Simulation summary

PBEsol predicts that W2CoB2 in Immm (+1% uniaxial strain along [100], other dimensions held) has a mean density of states in a window of roughly ±0.2 eV centred on E_F of 0.483 states/eV per atom, an E_strain of 1.754 meV/atom and a σ_uniaxial (tensile > 0) of 5.743 GPa.
PBE gives a freestanding sheet of CeTe3 (+2% biaxial strain in its plane) a calculated band-gap energy of 0.00 eV.
LDA predicts that Ti2TaAlC2 in P63/mmc (-1.2% biaxial strain in the (0001) plane) has a calculated band-gap energy of 0.00 eV.
LDA predicts that 2H-GaP has an elastic constant C33 of 196.6 GPa, an elastic constant C44 of 42.29 GPa, a Poisson's ratio (Voigt–Reuss–Hill average) of 0.262, a Vickers hardness predicted by an empirical model of 7.887 GPa, a polycrystalline longitudinal sound velocity of 6.231 km/s and a transverse sound velocity v_t of the polycrystalline aggregate of 3.540 km/s. Experimentally, GaP (F-43m) has a Poisson's ratio of 0.31 (single crystal), a longitudinal speed of sound of 6.32 km/s (298 K) and a transverse speed of sound of 3.75 km/s. Experimentally, GaP (zincblende, F-43m) has a Knoop hardness of 964 kgf/mm², or 9.45 GPa.
PBEsol0 predicts that WMoSe4 in P-6m2 has a calculated band-gap energy of 2.03 eV. In experiments on Mo0.5W0.5Se2 (monolayer, P63/mmc), the optical gap is 1.65 eV (monolayer, 12 K, photoluminescence).
PBE gives HfSiC2 in P63mc a calculated smallest valence-to-conduction band gap at the same k-point of 1.099 eV.
HSE06@PBE gives wurtzite CdS (+4.5% shear strain between [11-20] and [0001]) a calculated smallest valence-to-conduction band gap at the same k-point of 1.909 eV. When unstrained CdS (greenockite, P63mc) is measured, the band gap is 2.4 eV.
r2SCAN+rVV10 gives CoPtNi2Al4 in I4/mmm (-1.5% biaxial strain in the (001) plane) a magnetization M of 0.20 μB per atom.
r²SCAN gives CoPt2Ni in Pmmm a magnetization M of 0.92 μB per atom.
TPSS predicts that ordered MgSe0.25Te0.75 in R3m has a calculated band-gap energy of 2.24 eV.
MS2 predicts that ordered MoS0.5Se1.5 in P-6m2 (-1.5% biaxial strain in the (0001) plane) has a hole effective mass (harmonic mean over directions) of 1.342 m_0.
PET-MAD-S 1.6 (machine-learned potential) gives TaWMoN3 in R3 (+1.5% biaxial strain in the (0001) plane) a mean atomic volume of 10.6 Å³/atom.
PBE predicts that Zn2SeTe in P3m1 (-0.75% biaxial strain in the (11-20) plane) has a mean atomic volume of 26.3 Å³/atom.
rev-vdW-DF2 predicts that 3R-MoSe2 in R3m (+0.75% biaxial strain in the (0001) plane) has a CBM effective mass of 0.67 m_0. In experiments on MoSe2 (1H monolayer, P63/mmc), the electron mass is 0.8 m_e (monolayer, temperature dependence of Shubnikov-de Haas oscillation amplitude).
PBEsol gives Fe2PtNi5 in Pmm2 (+1% uniaxial strain along [001]) a magnetization M of 1.17 μB per atom.
rev-vdW-DF2 gives ordered GeS0.5Se0.25Te0.25 in Pm (+1% biaxial strain in the (001) plane) a mean atomic volume of 24.0 Å³/atom.
PBEsol predicts that ordered LiCl0.75Br0.25 in C2/m (+3% biaxial strain in the (001) plane) has a calculated band-gap energy of 5.32 eV.
PBE predicts that Heusler Co2MnSb in Fm-3m has a magnetization M of 1.49 μB per atom.
PBEsol+D3 gives a freestanding sheet of Sb2OS2 (+4.8% uniaxial strain in its plane, at right angles to a shortest lattice vector, other dimensions held) a conduction band minimum below the vacuum level of 3.46 eV.
PBE gives Tb3CoGaS7 in P63 a length of lattice vector a of 9.561 Å and a unit cell dimension c of 6.180 Å. When it is measured, a = 9.622, c = 6.097 Å (173 K, X-ray diffraction).
PBE predicts that Mg3Zn2S5 in Immm (-1% uniaxial strain along [010]) has a hole effective mass (harmonic mean over directions) of 0.710 m_0, an E_strain of 0.655 meV/atom and a σ_uniaxial (tensile > 0) of -1.232 GPa.
PBEsol gives In in R-3m a mass per unit volume of 7.438 g cm⁻³, an average nearest-neighbor distance of 3.302 Å, a length of lattice vector a of 3.312 Å, a unit cell dimension c of 24.28 Å and a mean distance d_avg of the 12 nearest atoms from the In site of 3.310 Å. In the lab, In (I4/mmm) shows a density of 7.36 g/cm³ (273 K).
PBEsol gives LiPd2Sn in Fm-3m a mean density of states in a window of roughly ±0.2 eV centred on E_F of 0.397 states/eV per atom and a Fermi velocity averaged over the Fermi surface of 8.640 10⁵ m/s.
MACE-MPA-0 (machine-learned potential) gives CuInO2 in P4mm (remark: doubtful: it includes the strain energy of another functional's geometry) a formation energy of -0.84 eV/atom.
rSCAN predicts that Cs2Pb2Cl3Br3 in P-4m2 (remark: doubtful: it includes the strain energy of another functional's geometry) has a formation energy of -1.64 eV/atom.
LDA predicts that SiC in P63/mmc has a mean atomic volume of 16.0 Å³/atom. In experiments on SiC (R3m), the volume is 10.35 Å³/atom (diffraction).
PBEsol predicts that half-Heusler TmNiSb has a mean density of states in a window of roughly ±0.2 eV centred on E_F of 3.192 states/eV per atom, a Fermi velocity averaged over the Fermi surface of 0.609 10⁵ m/s, a spin polarisation of the electronic states near the Fermi level of -89.02 % and a largest local spin magnetic moment μ_spin of 1.495 μB.
PBE gives fluorite-type PtAl2 in Fm-3m an elastic constant C44 of 44.86 GPa, a Poisson's ratio (Voigt–Reuss–Hill average) of 0.363, a polycrystalline longitudinal sound velocity of 4.812 km/s, a transverse sound velocity v_t of the polycrystalline aggregate of 2.232 km/s and an elastic-constant Debye temperature T_D of 288.2 K.
GW (G₀W₀@PBE) predicts that ZrSi2O6 in C2 has a calculated band-gap energy of 7.40 eV.
PBEsol predicts that MgV2O6 in C2/m (remark: doubtful) has a CBM effective mass of 2.69 m_0.
PBEsol gives Pt2Si in Fm-3m (remark: without LO-TO splitting) an ω_max(Γ) of 337 cm^-1.
optB88-vdW gives Ni2GeSi in P21/m (+2% biaxial strain in the (001) plane, other dimensions held) a mean density of states in a window of roughly ±0.2 eV centred on E_F of 0.275 states/eV per atom.